Computed values

* Cs₄MgCdSn₂ (space group C2/m): SOGGA (remark: without LO-TO splitting) highest zone-center phonon 287 cm⁻¹
* C6H6GaIO2 (space group P-1): HSE06+D3 volume 13 Å³ per atom
* Rb2K2AgAuP2 (space group Pm), +1.5% biaxial strain in the (010) plane: N12 computed smallest direct gap 1.211 eV
* Y₂S₂Te (space group Immm): rev-vdW-DF2 formation energy -2.0 eV per atom
* HfZr₂Pt₄As₄ (space group I4̄2m): r²SCAN formation energy -0.9 eV per atom
* Ba₂Cu₄Zn₃Ga (space group P4̄m2): LDA computed band gap 0.0 eV
* SrCaAu2Si2 (space group P-3m1): r²SCAN density of states within about 0.2 eV of the Fermi level 0.624 states/eV per atom
* B5NAs4 (space group R3m): GFN1-xTB (tight binding) volume 12 Å³ per atom
* CuFeBr₂I₂ (space group P1), -2% biaxial strain in the (010) plane: r²SCAN (remark: doubtful) hole mass (harmonic mean over directions) 2.043 m_e
* Pb₂SeS (space group P4/mmm), +0.75% biaxial strain in the (001) plane: r²SCAN volume 28 Å³ per atom
* ZrSnSe₂Te₂ (space group P2/m): rev-vdW-DF2 density of states within about 0.2 eV of the Fermi level 0.434 states/eV per atom, shear modulus (Hill average) 11.54 GPa, Young's modulus (Hill average) 30.68 GPa, Poisson's ratio (Hill average) 0.329
* SrNbS₃ (space group Pm3̄m): TM density of states within about 0.2 eV of the Fermi level 0.285 states/eV per atom
* RuTi₄Al₅ (space group P4/mmm): PET-MAD-S 1.6 (machine-learned potential) volume 16 Å³ per atom
* Sr₂CuSeO₆ (space group I4/m): GGA-PBEsol volume 12 Å³ per atom
* Au2Ag3NiIn2 (space group Amm2): r²SCAN formation energy 0.0 eV per atom
* Mg₂GaAl₃O₈ (space group R3m), +2.4% biaxial strain in the (10-10) plane, other dimensions held: HSE electron effective mass 0.34 electron masses
* SrAg6As2 (space group P4/mmm): HSE density of states within about 0.2 eV of the Fermi level 0.217 states/eV per atom
* YBrClI (space group P1̄): MACE-MPA-0+D3(BJ) (machine-learned potential) volume 31 Å³ per atom
* CaCuOSe (space group P4/nmm): r²SCAN volume 20 Å³ per atom
* alpha-CsPbI3 (space group Pm-3m): LDA hole mass (harmonic mean over directions) 0.083 m_e
* CuNbO3 (space group R-3): r2SCAN0 computed smallest direct gap 3.243 eV, median energy of the optical transitions 6.987 eV; vs experimental value: CuNbO3 (C2/m): smallest direct gap = 2.09 eV (powder, diffuse reflectance)
* CdSn₂O₂Cl₂ (space group C2/m): r2SCAN+rVV10 lattice constant a 12.55 Å, lattice constant b 3.650 Å, lattice constant c 7.990 Å, density 5.090 g/cm³, mean distance to the nearest neighbour 2.319 Å, β of the conventional cell 126.2 °
* Ca₄BiSe₂Cl (space group I4/mmm): r²SCAN bulk modulus 42 GPa
* palladium monotelluride (PdTe) (space group Fm3̄m): LDA (remark: doubtful: it includes the strain energy of another functional's geometry) energy relative to the P63/mmc structure 94.89 meV/atom
* rhombohedral BiAlO3 (space group R3c): GGA-PBEsol volume 11 Å³ per atom
* CoAuCuBi3 (space group P-3m1): MACE-MPA-0 (machine-learned potential) volume 22 Å³ per atom
* CdGe₂ (space group R3̄m): r²SCAN (remark: without LO-TO splitting) highest zone-center phonon 228 cm⁻¹
* Ga4B3N7 (space group R3m): PET-OMat-S (machine-learned potential) (remark: without LO-TO splitting) highest zone-center phonon 1175 cm⁻¹
* AsOI (space group P1̄): rVV10 density 4.748 g/cm³, mean distance to the nearest neighbour 2.159 Å, lattice constant a 4.070 Å, lattice constant b 6.269 Å, lattice constant c 6.648 Å, mean distance from the O site to its 2 nearest neighbours 1.871 Å
* SbNSe (space group P2₁/c): optB88-vdW hole mass (harmonic mean over directions) 0.282 m_e
* Mn₂PtAl₃ (space group Pmmm), spins up-up-down-down: HISS (remark: doubtful: it relaxed to a cell whose proportions differ from the given one's by over 8%) density of states within about 0.4 eV of the Fermi level 0.254 states/eV per atom, largest spin moment on one atom 4.093 μB, energy relative to the parallel start -89.27 meV per Mn atom
* Ga₆AlPSb₆ (space group Imm2), -3% biaxial strain in the (001) plane: GGA-PBEsol (remark: doubtful: the gap is so narrow that the bands may be inverted) hole mass (harmonic mean over directions) 0.166 m_e